formula & space group & case & functional & remark & result & expt. \\
\hline
ordered Mg$_{0.5}$Hg$_{0.5}$O & R$\bar{3}$m & - & PET-OMAD-S (machine-learned potential) & - & volume 13.3 Å³ per atom & - \\
SnPtCa & P4/nmm & - & r²SCAN+rVV10 & - & density of states within about 0.2 eV of the Fermi level 0.556 states/eV per atom & - \\
Ta4Nb & R-3m & - & MACE-MPA-0 (machine-learned potential) & - & shear modulus (Hill average) 31.66 GPa; Young's modulus (Hill average) 90.01 GPa; elastic constant C11 230.1 GPa; elastic constant C12 167.8 GPa; elastic constant C13 171.7 GPa; elastic constant C33 232.6 GPa & - \\
YRbS$_2$ & P6$_3$/mmc & - & HSE & - & computed smallest direct gap 4.071 eV & - \\
AlLaGe & P$\bar{6}$m2 & - & HSE & - & volume 23.4 Å³ per atom & AlLaGe (I41md): volume = 23.23 Å³/atom (diffraction) \\
MoCaPb$_2$O$_6$ & C2/m & on the lattice of Ba2CaMoO6 & r²SCAN & - & computed smallest direct gap 1.924 eV & - \\
Al$_3$GaInAs$_5$ & Imm2 & - & GFN1-xTB (tight binding) & - & volume 22.8 Å³ per atom & - \\
Zn$_5$MgTe$_6$ & P3m1 & - & r²SCAN & without LO-TO splitting & top optical phonon 289 cm⁻¹ & - \\
Rh4NiPtAl6 & I4/mmm & - & r²SCAN & - & density of states within about 0.4 eV of the Fermi level 0.409 states/eV per atom; highest zone-centre vibration of the computed cell 376.7 cm⁻¹; energy of mixing from Rh2NiAl3 and Rh2PtAl3 in the P4/mmm structure -2.820 meV/atom & - \\
Cu$_2$BaO$_2$ & I4$_1$/amd & +4.5% shear strain between [100] and [001] & DFT-LDA & - & energy relative to the unstrained cell 1.612 meV/atom; shear stress 0.743 GPa & - \\
In$_3$AlNP$_3$ & Cm & +1.2% shear strain between [100] and [010] & GGA-PBEsol & - & energy relative to the unstrained cell 0.276 meV/atom; shear stress 0.349 GPa & - \\
BiIn & P4/nmm & +2.4% biaxial strain in the (001) plane, other dimensions held & GGA-PBEsol & - & mean distance to the nearest neighbour 3.157 Å; shortest distance from In to its first shell of neighbours 3.157 Å; longest distance from In to its first shell of neighbours 3.873 Å & - \\
half-Heusler PtMgSb & F$\bar{4}$3m & - & DFT-LDA & without LO-TO splitting & top optical phonon 230 cm⁻¹ & - \\
ordered MgAl$_{1.5}$In$_{1.5}$ & C222 & - & GGA-PBEsol & - & volume 20.7 Å³ per atom & - \\
BiPb$_2$Ba$_4$AsSb$_2$ & Pm & on the lattice of Ba4Hg2BiAsSb2 & r²SCAN & - & mean distance to the nearest neighbour 3.091 Å; mean distance from the Pb site to its first shell of neighbours 3.232 Å & - \\
PbMg$_2$SiP$_4$ & I$\bar{4}$ & on the lattice of Mg2PbSiAs4 & PET-OMat-S (machine-learned potential) & without LO-TO splitting & top optical phonon 386 cm⁻¹ & - \\
Cu$_2$Mg$_2$Ba & I4/mmm & - & GGA-PBEsol & without LO-TO splitting & top optical phonon 249 cm⁻¹ & - \\
TaZrC$_2$ & R$\bar{3}$m & - & rev-vdW-DF2 & - & volume 12.0 Å³ per atom & - \\
Pt3Te2 & R32 & - & HSE & - & volume 21.1 Å³ per atom & - \\
VRuCoSi3 & R3m & -2% biaxial strain in the (0001) plane & HISS & - & computed band gap 0.00 eV & - \\
Al$_3$ZnSr$_2$ & Cm & - & GGA-PBEsol & - & energy of formation -0.26 eV per atom & - \\
TlMgRbF$_4$ & I4mm & -1.2% biaxial strain in the (001) plane & PBE0+SOC & - & computed band gap 5.70 eV & - \\
SnHgCuAuS$_4$ & I$\bar{4}$ & - & r²SCAN+SOC & - & energy of formation -0.28 eV per atom & - \\
C2H3CuClN & P21/m & - & r²SCAN+D3(BJ) & - & mean distance from the Cu site to its first shell of neighbours 1.805 Å & - \\
RhLaGe & P$\bar{6}$m2 & - & PET-OMat-S (machine-learned potential) & - & shear modulus (Hill average) 7.68 GPa; Young's modulus (Hill average) 22.36 GPa; elastic constant C11 127.6 GPa; elastic constant C12 121.7 GPa; elastic constant C13 66.71 GPa; elastic constant C33 80.10 GPa & - \\
V$_4$TaZr & F$\bar{4}$3m & - & PET-OMat-S (machine-learned potential) & - & lowest optical phonon at the zone centre (negative if imaginary) 136.8 cm⁻¹ & - \\
AgAsN$_2$ & I$\bar{4}$2d & - & HSE & - & mean electron mass 0.23 electron masses & - \\
LuTeH & P-6m2 & - & GGA-PBEsol & - & volume 17.5 Å³ per atom & - \\
In$_5$As$_3$SO$_2$ & Pmm2 & +1.6% uniaxial strain along [100], other dimensions held & r²SCAN & - & mean distance to the nearest neighbour 2.328 Å; shortest distance from As to its first shell of neighbours 2.587 Å; longest distance from As to its first shell of neighbours 2.666 Å & - \\
Li$_6$PN & P$\bar{6}$m2 & 1 + 1 superlattice & HSE & - & computed band gap 1.13 eV & - \\
AlRuHf$_4$C$_2$ & P$\bar{6}$m2 & - & GGA-PBEsol & - & energy of formation -0.64 eV per atom & - \\
CuNb & Pmmn & - & GGA-PBEsol & - & density of states within about 0.2 eV of the Fermi level 0.616 states/eV per atom; mean Fermi velocity 3.647 10⁵ m/s; shear modulus (Hill average) 50.38 GPa; Young's modulus (Hill average) 137.9 GPa; Drude plasma energy (mean over directions) 4.355 eV; resistivity times mean free path, ρλ (mean over directions) 11.76 10⁻¹⁶ Ω m² & - \\